First-principles data

Task: estimate the ensemble Monte Carlo (on r2SCAN's valleys corrected by HSE06, with an input set by hand) result for YBiO3 (P4/nmm) (bands: hse06, direction: fastest, kelvin: 300, field: 300, length: 50, alpha: 0.56) (remark: with an input chosen by hand, with imaginary phonons left out, still rising where the simulation ends).
Answer: maximum drift velocity of electrons 2.13 10⁷ cm/s

Q: What does r²SCAN give for Y2Mo4O15 (P21/c)?
A: The highest vibration at Γ, without the longitudinal shift is 985 cm⁻¹, the strongest Raman line between 700 and 1400 cm⁻¹ is 971 cm⁻¹, the scattering efficiency of the strongest Raman line between 700 and 1400 cm⁻¹ is 309.3 10⁻⁹ per cm and steradian, the share of the strongest Raman line between 700 and 1400 cm⁻¹ in the spectrum's area is 27 % and the scattering efficiency of all the Raman lines between 700 and 1400 cm⁻¹, longitudinal ones aside is 582.0 10⁻⁹ per cm and steradian.

Q: What does r2SCAN+U give for tetragonal K2NpO4 (#139)?
A: The net magnetic moment is 0.0 μB per atom.

Q: What does r²SCAN give for W5Si3-type V5Si3?
A: The volume is 13 Å³ per atom.
In the lab, it shows a volume of 13.21 Å³/atom (diffraction).